When tetragonal LaMnSiN in #129 is calculated with PBEsol, the density of electronic states g(E) within roughly 0.4 eV on either side of the Fermi level is 0.464 states/eV per atom, the spin polarisation in the vicinity of the Fermi level is 24.59 % and the maximum local spin moment is 1.508 μ_B.

We ran GFN1-xTB (tight binding) on trigonal TiPt2SSe5 in #156 (remark: doubtful: it relaxed to a cell whose proportions differ from the given one's by over 8%) and found that its density of electronic states g(E) within roughly 0.4 eV on either side of the Fermi level is 0.995 states/eV per atom.

We ran HSE06 on an antimony-for-tin substitution (6-fold site) in monoclinic CuMn2Sn2 in #13 (1-in-12 replacement) and found that its density of electronic states g(E) within roughly 0.4 eV on either side of the Fermi level is 0.320 states/eV per atom, its spin polarisation in the vicinity of the Fermi level is -10.19 %, its net spin magnetic moment per cell is 44.66 μ_B and its maximum local spin moment is 4.017 μ_B.

We ran MS1 on Ti2GaN MAX phase and found that its density of electronic states g(E) within roughly 0.4 eV on either side of the Fermi level is 0.400 states/eV per atom.

We ran HSE06 on a neutral Zr vacancy (site 1 of 3) in Hf3Zr3C2N4 in P3m1 (36-atom cell) and found that its density of electronic states g(E) within roughly 0.4 eV on either side of the Fermi level is 0.207 states/eV per atom.

We ran r2SCAN on a neutral carbon monovacancy in tetragonal ScCo2NiC in #123 (30-site supercell) and found that its density of electronic states g(E) within roughly 0.4 eV on either side of the Fermi level is 0.527 states/eV per atom.

When CuCr2O4 in Fd-3m is calculated with LDA+U+SOC, the density of electronic states g(E) within roughly 0.4 eV on either side of the Fermi level is 0.427 states/eV per atom, the maximum local spin moment is 2.799 μ_B and the largest absolute orbital contribution to an atom's magnetic moment is 0.133 μ_B. As measured, CuCr2O4 (Fddd) has an ordered moment of 2.61 μB (for Cr, 2 K, neutron powder diffraction).

We ran PBEsol on orthorhombic Ta4InPbC2 in #38 and found that its density of electronic states g(E) within roughly 0.4 eV on either side of the Fermi level is 0.442 states/eV per atom.

We ran PBEsol on an iridium-for-rhodium substitution (next to 6 Al and 3 U) in hexagonal URhAl in #189 (1-in-9 replacement) and found that its density of electronic states g(E) within roughly 0.4 eV on either side of the Fermi level is 1.713 states/eV per atom, its spin polarisation in the vicinity of the Fermi level is 51.56 %, its net spin magnetic moment per cell is 16.11 μ_B and its maximum local spin moment is 1.575 μ_B.

When a neutral Al vacancy in Ti4Al3 in Cmmm (28-atom cell) is calculated with PBEsol, the density of electronic states g(E) within roughly 0.4 eV on either side of the Fermi level is 0.782 states/eV per atom.

When tetragonal Ta3Nb2 in #139 is calculated with r²SCAN+SOC, the density of electronic states g(E) within roughly 0.4 eV on either side of the Fermi level is 1.336 states/eV per atom.

We ran rVV10 on Ta substituting for Nb (site 2 of 3) in Nb3WS8 in Cm (1 in 9) and found that its density of electronic states g(E) within roughly 0.4 eV on either side of the Fermi level is 0.561 states/eV per atom.

We ran LDA on a tantalum-for-neptunium substitution in cubic NpAl2 in #227 (1-in-8 replacement) and found that its density of electronic states g(E) within roughly 0.4 eV on either side of the Fermi level is 1.832 states/eV per atom, its spin polarisation in the vicinity of the Fermi level is 59.47 %, its net spin magnetic moment per cell is 27.18 μ_B and its maximum local spin moment is 3.609 μ_B.

When Ti substituting for Nb (site 3 of 5) in TaNb12Sb3 in Pmmm (8.33% Ti) is calculated with WC, the density of electronic states g(E) within roughly 0.4 eV on either side of the Fermi level is 0.869 states/eV per atom.

When a calcium-for-titanium substitution in C54-TiSi2 (1-in-12 replacement) is calculated with r2SCAN, the density of electronic states g(E) within roughly 0.4 eV on either side of the Fermi level is 0.385 states/eV per atom.

We ran HSE06 on a neutral selenium monovacancy (4-fold site) in orthorhombic SrAg5Se4 in #71 (30-site supercell) and found that its density of electronic states g(E) within roughly 0.4 eV on either side of the Fermi level is 0.226 states/eV per atom.

When RaIrPtSe6 in P312 is calculated with PBEsol, the density of electronic states g(E) within roughly 0.4 eV on either side of the Fermi level is 0.745 states/eV per atom.

We ran r²SCAN+D3(BJ) on a sulfur-for-selenium substitution (site 2 of 4) in hexagonal NbMo3Se8 in #187 (1-in-24 replacement) and found that its density of electronic states g(E) within roughly 0.4 eV on either side of the Fermi level is 0.217 states/eV per atom.

When a neutral Si vacancy in Nb2Ni3Si in P63/mmc (36-atom cell) is calculated with PBEsol (remark: doubtful: the average over energy may be far from the value at the Fermi level itself, and can even change the other way), the density of electronic states g(E) within roughly 0.4 eV on either side of the Fermi level is 1.212 states/eV per atom.

We ran PBEsol on a selenium-for-palladium substitution in NiAs-type PdTe (1-in-16 replacement) and found that its density of electronic states g(E) within roughly 0.4 eV on either side of the Fermi level is 0.518 states/eV per atom.

We ran PBEsol on triclinic K3Pb2Cl8 in #2 and found that its density of electronic states g(E) within roughly 0.4 eV on either side of the Fermi level is 0.313 states/eV per atom.

We ran HSE06 on Si substituting for Ga in MgZrGa2 in P4/mmm (1 in 16) and found that its density of electronic states g(E) within roughly 0.4 eV on either side of the Fermi level is 0.279 states/eV per atom.

We ran r2SCAN on a lutetium-for-scandium substitution in C15 ScIr2 (1-in-8 replacement) and found that its density of electronic states g(E) within roughly 0.4 eV on either side of the Fermi level is 0.750 states/eV per atom.

We ran r2SCAN on a neutral germanium monovacancy in rhombohedral CuGeAsTe in #160 (28-site supercell) and found that its density of electronic states g(E) within roughly 0.4 eV on either side of the Fermi level is 0.352 states/eV per atom.

When a tin-for-platinum substitution (site 3 of 3) in tetragonal Pt3Al in #127 (1-in-24 replacement) is calculated with HSE06, the density of electronic states g(E) within roughly 0.4 eV on either side of the Fermi level is 0.330 states/eV per atom.

When cubic Li3Tl in #225 is calculated with HISS, the density of electronic states g(E) within roughly 0.4 eV on either side of the Fermi level is 0.342 states/eV per atom.

We ran AM05 on delafossite PdCoO2 in #166 and found that its density of electronic states g(E) within roughly 0.4 eV on either side of the Fermi level is 0.418 states/eV per atom.

We ran HSE06 on a neutral calcium monovacancy in tetragonal Ca2Rh in #140 (24-site supercell) and found that its density of electronic states g(E) within roughly 0.4 eV on either side of the Fermi level is 0.450 states/eV per atom.

We ran HSE06 on a neutral Zn-on-Al antisite (site 2 of 3) in Ba2Ag3ZnAl4 in P-4m2 (40-atom cell) and found that its density of electronic states g(E) within roughly 0.4 eV on either side of the Fermi level is 0.527 states/eV per atom.

When the neutral silver self-interstitial in hexagonal PtAg15 in #187 (32-site supercell) is calculated with v2-sregTM, the density of electronic states g(E) within roughly 0.4 eV on either side of the Fermi level is 0.285 states/eV per atom.

When a neutral iron monovacancy in orthorhombic LaFeO3 in #74 (40-site supercell) is calculated with PBEsol, the density of electronic states g(E) within roughly 0.4 eV on either side of the Fermi level is 0.400 states/eV per atom, the spin polarisation in the vicinity of the Fermi level is -74.54 %, the net spin magnetic moment per cell is 21.95 μ_B and the maximum local spin moment is 3.319 μ_B.

We ran PBEsol on Ni substituting for Al (site 2 of 2) in MgZr12Al3 in P4/mmm (1 in 6) and found that its density of electronic states g(E) within roughly 0.4 eV on either side of the Fermi level is 0.956 states/eV per atom.